When LaAlTeSe in Pm ((1+1) SL) is calculated with r²SCAN, the bulk modulus B is 53 GPa.
We ran r²SCAN on NiSiGe in P4/mmm ((2+2) SL) and found that its bulk modulus B is 138 GPa.
We ran PET-OMat-S (machine-learned potential) on Ir<sub>2</sub>Co<sub>2</sub>SiGe in P4mm ((1+1) SL) and found that its bulk modulus B is 223 GPa.
We ran PET-OMat-S (machine-learned potential) on Nb<sub>2</sub>IrPtSi<sub>2</sub> in P2<sub>1</sub>/c ((2+2) SL) and found that its bulk modulus B is 228 GPa.
When AlB2-type MgB<sub>2</sub> in P6/mmm is calculated with PBEsol, the bulk modulus B is 153 GPa. Measurements on MgB2 (P6/mmm) find a bulk modulus of 151 GPa (X-ray powder diffraction in diamond anvil cell).
When Rh<sub>6</sub>FeIr in P-6m2 ((1+1) SL) is calculated with MACE-MPA-0 (machine-learned potential), the bulk modulus B is 261 GPa.
When WCo<sub>4</sub>Pt in F-43m is calculated with EAM (force field), the bulk modulus B is 234 GPa.
When ScNiZn in Imma is calculated with MACE-MPA-0 (machine-learned potential), the bulk modulus B is 101 GPa.
When Fe2RbSe2 in I4/mmm is calculated with PET-OMat-S (machine-learned potential), the bulk modulus B is 22 GPa.
We ran PBEsol on marcasite-type RuN<sub>2</sub> and found that its bulk modulus B is 333 GPa. Experimentally, it has a bulk modulus of 330 GPa (equation of state).
We ran PET-MAD-S 1.6 (machine-learned potential) on orthorhombic molybdenum ruthenium platinum silicide Mo2RuPtSi2 in Pmc21, no. 26 (superlattice period 1 + 1) and found that its bulk modulus B is 229 GPa.
We ran PET-OMAD-S (machine-learned potential) on In<sub>2</sub>GaAlSb<sub>2</sub>As<sub>2</sub> in Cm ((2+2) SL) and found that its bulk modulus B is 51 GPa.
We ran HSE06 on HfBiSb in P4/nmm ((1+1) SL) and found that its bulk modulus B is 86 GPa.
We ran PET-OMAD-S (machine-learned potential) on Y<sub>3</sub>PAs<sub>2</sub> in I4/mmm and found that its bulk modulus B is 83 GPa.
We ran PET-OMat-S (machine-learned potential) on MgFePd<sub>2</sub> in Pmmm (remark: not the ground state) and found that its bulk modulus B is 118 GPa.
When MgNbFeCo in P4/mmm ((2+2) SL) is calculated with MACE-MPA-0 (machine-learned potential), the bulk modulus B is 160 GPa.
We ran PET-MAD-S 1.6 (machine-learned potential) on AgGa3As2Se2 in P-4m2 and found that its bulk modulus B is 58 GPa.
When Cd<sub>2</sub>ZnHgS<sub>4</sub> in Pm ((1+1) SL) is calculated with PET-OMat-S (machine-learned potential), the bulk modulus B is 55 GPa.
When VCrN in P-31m (2 + 2 superlattice) is calculated with PBEsol, the bulk modulus B is 303 GPa.
When Ti2Au in I4/mmm is calculated with PBEsol, the bulk modulus B is 150 GPa.
We ran r²SCAN on B8 AlAs and found that its bulk modulus B is 93 GPa. Measurements on it find a bulk modulus of 73 GPa (NiAs type, high-pressure phase, extrapolated to zero pressure, EDXD).
When TaNbGa in I4mm is calculated with PET-OMat-S (machine-learned potential), the bulk modulus B is 163 GPa.
We ran PBEsol on HfZrNi2Au2Si4 in P-4m2 (1 + 1 superlattice) and found that its bulk modulus B is 173 GPa.
When Mn2Pd4SiGe in C2/m (2 + 2 superlattice) is calculated with MACE-MPA-0 (machine-learned potential), the bulk modulus B is 124 GPa.